Calculated properties

Q: What does DFT (PBEsol) give for trigonal HfSiC2 (P3m1, #156) (in the unit cell of TiSiC2)?
A: The computed Eg is 0.7 eV.

Q: What does r2SCAN+D4 give for trigonal ZnCdSrAs2 (P3m1, #156) ((0001)-plane biaxial strain: +1%)?
A: The computed Eg is 0.5 eV.

Q: What does HSE06 hybrid DFT give for rhombohedral Al2InBP4 (R3m, #160) (in the unit cell of InAl2BAs4)?
A: The computed Eg is 0.9 eV.

Q: What does HSE06@PBE give for tetragonal Al2Ga2PAs3 (P-4m2, #115) ((001)-plane biaxial strain: -0.5%)?
A: The computed Eg is 1.9 eV.

Q: What does r2SCAN meta-GGA give for monoclinic NbTaCN (Cm, #8)?
A: The computed Eg is 0.0 eV.

Task: estimate the HSE06@PBE result for In6PtGe2O9 (Fm-3m) (+0.5% biaxial strain in the (001) plane).
Answer: computed Eg 2.2 eV

Task: estimate the DFT (PBEsol) result for cubic OsCaBa2O6 (Fm-3m, #225) ((111)-plane biaxial strain: +1%) (remark: not the ground state).
Answer: computed Eg 0.0 eV

Task: estimate the revPBE result for trigonal Nb3CP2 (P-3m1, #164).
Answer: computed Eg 0.0 eV

Q: What does revPBE give for Pb2TiSnO6 (I4mm) (+1.5% biaxial strain in the (001) plane, other dimensions held)?
A: The computed Eg is 2.1 eV.

Task: estimate the PBE0 result for tetragonal AlVO4 (aluminum orthovanadate) (P-42_1m, #113) (under an applied pressure of 8 GPa).
Answer: computed Eg 2.8 eV

Q: What does DFT (PBEsol) give for tetragonal Si5C (I-4m2, #119) (-1% axial strain in the [001] direction)?
A: The computed Eg is 0.0 eV.

Q: What does r2SCAN meta-GGA give for trigonal Pd3P2S8 (palladium thiophosphate) (P-3m1, #164) ((0001)-plane biaxial strain: -0.5%)?
A: The computed Eg is 1.6 eV.
Experimentally, unstrained Pd3P2S8 (P-3m1) has a band gap of 2.2 eV.